## delta′-NbN, under biaxial strain of -1% in the (0001) plane
DFT (PBE) results
remark: without LO-TO splitting
top optical phonon: 642 cm-1

## tantalum selenide (TaSe₂), freestanding sheet
DFT (PBE) results
remark: without LO-TO splitting
top optical phonon: 253 cm-1

## cubic CsPbF₃
DFT (PBE) results
remark: doubtful; without LO-TO splitting
top optical phonon: 152 cm-1

## CdHgSSe (R3m), +2.4% uniaxial strain along [0001], other dimensions held
PET-OMAD-S (machine-learned potential) results
remark: without LO-TO splitting
top optical phonon: 243 cm-1

## Al6Sb5Bi (P-4m2)
PET-OMAD-S (machine-learned potential) results
remark: without LO-TO splitting
top optical phonon: 339 cm-1

## molybdenum selenide (MoSe₂), freestanding sheet, uniaxial strain of +2% in the sheet plane, transverse to the shortest primitive vector, no Poisson relaxation
DFT (PBEsol) results
remark: without LO-TO splitting
top optical phonon: 353 cm-1

## ordered WGe₀.₅Si₁.₅ (Cmmm, no. 65)
PET-OMAD-S (machine-learned potential) results
remark: without LO-TO splitting
top optical phonon: 406 cm-1

## intermetallic MgLiBi (P4/nmm, no. 129)
PET-OMat-S (machine-learned potential) results
remark: without LO-TO splitting
top optical phonon: 318 cm-1

## In₂AlP₂As (P3m1, no. 156)
GFN1-xTB (tight binding) results
remark: without LO-TO splitting
top optical phonon: 409 cm-1

## copper zinc oxide (CuZnO₂) (P-4m2, no. 115)
optB88-vdW results
remark: doubtful; without LO-TO splitting
top optical phonon: 514 cm-1

## FeGa (Pm-3m)
DFT (LDA) results
remark: without LO-TO splitting
top optical phonon: 271 cm-1

## L10 FePt (P4/mmm)
MACE-MPA-0 (machine-learned potential) results
remark: without LO-TO splitting
top optical phonon: 198 cm-1

## intermetallic NbCo₃ (Pm-3m, no. 221), cell parameters taken from NbRu₃
DFT (PBE) results
remark: without LO-TO splitting
top optical phonon: 122 cm-1

## hcp Cd (P6₃/mmc, no. 194), ε = +2.25% along [11-20], all other strain components zero
DFT (PBEsol) results
remark: without LO-TO splitting
top optical phonon: 115 cm-1

## L12 Fe₃Ga (Pm-3m, no. 221)
DFT (r2SCAN) results
remark: without LO-TO splitting
top optical phonon: 306 cm-1

## ordered Sc₀.₅In₀.₅N (C2/m, no. 12)
PET-MAD-S 1.6 (machine-learned potential) results
remark: without LO-TO splitting
top optical phonon: 612 cm-1

## ScInSi₂O₇ (C2, no. 5)
SevenNet-l3i5 (machine-learned potential) results
remark: without LO-TO splitting
top optical phonon: 1102 cm-1

## yttrium scandium fluoride (YScF₆) (P-3m1, no. 164)
SevenNet-l3i5+D3(BJ) (machine-learned potential) results
remark: without LO-TO splitting
top optical phonon: 592 cm-1

## rock-salt LaS (Fm-3m, no. 225)
DFT (PBE) results
remark: without LO-TO splitting
top optical phonon: 252 cm-1

## cadmium sulfide (CdS) (P6₃/mmc, no. 194)
DFT (LDA) results
remark: without LO-TO splitting
top optical phonon: 264 cm-1
experiment: CdS (F-43m): highest zone-centre phonon = 246 cm⁻¹ (film, 4.1 nm, 100 K, in situ resonant Raman)

## ordered Sn₀.₅Si₀.₅O₂ (Cmmm, no. 65), +2.4% (001) biaxial strain, out-of-plane dimension fixed
DFT (PBEsol) results
remark: without LO-TO splitting
top optical phonon: 765 cm-1

## calcium titanium zirconium oxide (CaTi₂ZrO₆) (Fm-3m, no. 225)
SevenNet-l3i5 (machine-learned potential) results
remark: without LO-TO splitting
top optical phonon: 834 cm-1

## lanthanum gallium oxide (LaGaO₃) (Pm-3m, no. 221), at 6 gigapascals
MACE-MPA-0 (machine-learned potential) results
remark: without LO-TO splitting
top optical phonon: 650 cm-1

## tungsten titanium oxide (WTiO₄) (Cmmm, no. 65)
PET-MAD-S 1.6 (machine-learned potential) results
remark: without LO-TO splitting
top optical phonon: 693 cm-1

## strontium hafnium tin oxide (Sr₂HfSnO₆) (I4/m, no. 87)
DFT (PBE) results
remark: without LO-TO splitting
top optical phonon: 766 cm-1

## titanium oxide (TiO₂) (P4₂/nmc, no. 137), cell parameters taken from ZrO₂
DFT (PBEsol) results
remark: without LO-TO splitting
top optical phonon: 562 cm-1
experiment: unstrained TiO2 (rutile, P42/mnm): highest zone-centre phonon = 826 cm⁻¹ (Raman-active B2g mode)

## Hg2STe (P3m1)
PET-OMat-S (machine-learned potential) results
remark: without LO-TO splitting
top optical phonon: 218 cm-1

## L21 NbFe₂Al, +1.5% (001) biaxial strain, out-of-plane dimension fixed
DFT (PBE) results
remark: without LO-TO splitting
top optical phonon: 324 cm-1

## intermetallic Ni₄Cu₃Al₇ (P3m1, no. 156)
MACE-MPA-0 (machine-learned potential) results
remark: without LO-TO splitting
top optical phonon: 334 cm-1

## tetragonal perovskite PbTiO₃, uniaxial strain ∥ [001]: +0.8%
PET-OMat-S (machine-learned potential) results
remark: without LO-TO splitting
top optical phonon: 757 cm-1
experiment: unstrained PbTiO3 (tetragonal perovskite, P4mm): highest zone-centre phonon = 626.8 cm⁻¹ (ceramic, 300 K, unpolarised Raman)

## scandium aluminum indium nitride (Sc₃Al₂InN₆) (C2/m, no. 12), cell parameters taken from Sc₃Al₂GaN₆
DFT (PBEsol) results
remark: without LO-TO splitting
top optical phonon: 669 cm-1

## calcium manganese antimonide (CaMn₂Sb₂) (P-3m1, no. 164)
DFT (PBEsol) results
remark: without LO-TO splitting
top optical phonon: 233 cm-1